DFT results

red lead (O₄Pb₃) by r2SCANh (remark: without LO-TO splitting) -> top optical phonon 575 cm-1; vs lab value: highest zone-centre phonon 548 cm⁻¹ (minium, powder, 295 K, micro-Raman)
Li2Sr2Ge5O13 (P-1), temperature: 300 by Boltzmann equation in PET-MAD, on a structure that the potential relaxed and DFT didn't -> mean lattice thermal conductivity at 300 K by the Boltzmann equation in a learned potential 1.33 W/(m K), lattice thermal conductivity in its best direction at 300 K by the Boltzmann equation in a learned potential 1.53 W/(m K), lattice thermal conductivity in its worst direction at 300 K by the Boltzmann equation in a learned potential 1.03 W/(m K), ratio of the best direction's lattice thermal conductivity to the worst's at 300 K by the Boltzmann equation in a learned potential 1.48, mean lattice thermal conductivity with one isotope of each element at 300 K by the Boltzmann equation in a learned potential 1.33 W/(m K), mean width of the phonons, as a share of their frequency, at 300 K by the Boltzmann equation in a learned potential 4.90 %
AgCr₂Te₄ (Fd3̄m, no. 227) by r2SCAN -> largest atomic moment 3.14 μB, magnetisation 0.35 T, size of the spin polarisation at Fermi level 24 %, lead of parallel spins over the best other order 35 meV per magnetic atom
thortveitite-type In2Ge2O7 (C2/m) by r2SCANh -> electronic permittivity 3.41, lowest optical vibration at Γ 38 cm⁻¹, highest vibration at Γ, with the longitudinal shift 1082 cm⁻¹
2H-NbSe₂ (P6₃/mmc, no. 194) by r2SCAN -> spin polarisation of the current, negative for the minority spin 21 %, lowest plasma frequency of any direction 1.05 eV, highest plasma frequency of any direction 1.35 eV, resistivity times mean free path 78.3 10⁻¹⁶ Ω m², resistivity times mean free path, along the best axis 69.3 10⁻¹⁶ Ω m², resistivity times mean free path, along the worst axis 105.6 10⁻¹⁶ Ω m²
Mg₇N₆Si (Ibam, no. 72), (233) surface plane by r2SCAN (remark: perhaps lowered by a distortion) -> surface energy 1.64 J/m2
Pt2ZnGa (P4/mmm) by Meep, on r2SCAN+rVV10 -> contrast of the mask's dense lines 97.2 %, mask's difference in best focus between two pitches 5.5 nm
Bi2MnScO6 (C2/c) by r2SCAN -> volume 13.0 Å³/atom
SSb₂Te₂ (R3̄m, no. 166), (0001) surface plane by r2SCAN+D4 -> surface energy 0.13 J/m2
CdCu₂GeS₃Te (Cm, no. 8), pair: S Te by a learned potential, in random cells that it relaxed and DFT didn't -> ordering energy by a learned potential, in cells that it relaxed and DFT didn't 4 meV per atom
O₉S₂U (P1̄, no. 2) by r2SCAN+rVV10 -> bulk modulus 35 GPa
Cu₂MgSSiTe₃ (Cm, no. 8) by r2SCAN -> calculated Kane energy of the transition across the least direct gap 0.83 eV